Calculated properties

formula & symmetry & case & method & remark & result & measured \\
\hline
KTaO3 & Pm-3m & -2% biaxial strain in the (001) plane & DFT (PBE) & - & average volume per atom 12.7 Å³/atom & unstrained KTaO3 (Pm-3m): volume 12.69 Å³/atom (298 K, diffraction) \\
VRe2Sn & Ama2 & - & DFT (PBEsol) & - & DOS(EF) 0.847 states/eV per atom & - \\
CsCl-type cesium auride & - & - & DFT (r2SCAN) & - & average volume per atom 39.2 Å³/atom & volume 38.60 Å³/atom (293 K, diffraction) \\
InAl2Sb3 & #156 & - & hybrid DFT (HSE06) & - & calculated bandgap 1.47 eV & - \\
TiCo2Al & #123 & under uniaxial strain of -3% in the [001] direction & SevenNet-0 (machine-learned potential) & - & average volume per atom 12.3 Å³/atom & - \\
SnSi3 & #156 & P = 3 GPa & DFT (r2SCAN) & - & a-axis lattice constant 3.951 Å; c-axis length 26.58 Å; ρ 3.751 g/cm³; mean distance to the closest neighbouring atom 2.406 Å; shortest bond length from Sn to its first coordination sphere 2.493 Å; longest Sn–neighbour distance in the first coordination sphere 2.684 Å & - \\
InGa5As6 & #156 & under uniaxial strain of -1% in the [0001] direction & DFT (r2SCAN) & - & calculated smallest direct gap 0.548 eV & - \\
B6N5P & #8 & +2% biaxial strain in (010), no Poisson relaxation & r²SCAN+D3(BJ)-ATM & - & hole effective mass (harmonic mean over directions) 0.314 m_0; E_strained − E_unstrained 14.12 meV per atom; average of the two in-plane principal stresses (tension taken as positive) 15.90 GPa & - \\
Ti3NbN4 & P4/mmm & - & WC & - & density of states within about 0.2 eV of the Fermi energy 0.426 states/eV per atom & - \\
ZrNbBSi & #160 & lattice fixed to that of ZrNbCSi & DFT (PBE) & - & mean distance to the closest neighbouring atom 2.379 Å; ⟨d⟩ from the B site to its 6 NNs 2.301 Å & - \\
sodium disulfide (NaS) & #216 & - & DFT (r2SCAN) & - & calculated bandgap 0.00 eV & - \\
Ge4WSiO8 & #10 & - & PET-MAD-S 1.6 (machine-learned potential) & - & bulk modulus K 84 GPa & - \\
Li2SbNbO6 & R-3 & - & r²SCAN+rVV10 & - & formation enthalpy -2.34 eV/atom & - \\
Ho2Gd3Sn3 & #193 & - & PBE+U & - & average volume per atom 29.1 Å³/atom & - \\
copper(I) chloride (CuCl) & #129 & - & DFT (PBEsol) & - & ρ 4.291 g/cm³; mean distance to the closest neighbouring atom 2.369 Å; a-axis lattice constant 3.699 Å; c-axis length 5.599 Å; shortest interatomic distance involving Cu 2.369 Å & CuCl (γ, zincblende, F-43m): density 4.14 g/cm³ \\
anatase (titanium dioxide) & - & under uniaxial strain of -2% in the [110] direction & GFN1-xTB (tight binding) & - & calculated smallest direct gap 1.786 eV & unstrained TiO2 (anatase, I41/amd): smallest direct gap 3.98 eV (experiment quoted from earlier work) \\
ThOs2Si2 & #139 & +3% strain along [001], no Poisson relaxation & DFT (PBEsol) & without LO-TO splitting & top zone-centre optical mode 382 cm-1 & - \\
AuZnGaAs2 & #10 & - & DFT (PBE) & - & average volume per atom 20.7 Å³/atom & - \\
BST50 (BaSrTi2O6) & #225 & +1% strain along [110], no Poisson relaxation & DFT (r2SCAN) & doubtful & hole effective mass (harmonic mean over directions) 1.183 m_0 & - \\
Nb2W2S7Se & #156 & under uniaxial strain of +1.5% in the [1-100] direction & PBE+D3(BJ) & doubtful & density of states within about 0.4 eV of the Fermi energy 0.360 states/eV per atom & - \\
boron subphosphide (B6P) & #166 & P = 6 GPa & DFT (r2SCAN) & without LO-TO splitting & top zone-centre optical mode 1100 cm-1 & - \\
InGa4N5 & R3m & - & DFT (PBE) & without LO-TO splitting & top zone-centre optical mode 690 cm-1 & - \\
CdNi2Cl6 & - & sheet, lattice fixed to that of MnNi2Cl6 & hybrid DFT (HSE06) & - & calculated bandgap 4.26 eV & - \\
anatase-type zirconia & - & - & DFT (PBE) & - & formation enthalpy -3.45 eV/atom & ZrO2 (monoclinic, P21/c): formation enthalpy -258.5 kcal/mol (298 K) \\